Formula & Space group & System & Functional & Result & expt. \\
\hline
Cd3BeS3Se & R3m & +4.5% shear strain between [1-100] and [11-20] & HSE06@PBE & calculated smallest direct gap 2.315 eV & - \\
MgAuGa & P-62m, no. 189 & biaxial ε$_{∥}$ = +2%, (11-20) plane & DFT (r2SCAN) & volume 18.1 Å³/atom & unstrained MgAuGa (P-62m): volume = 17.62 Å³/atom (296 K, diffraction) \\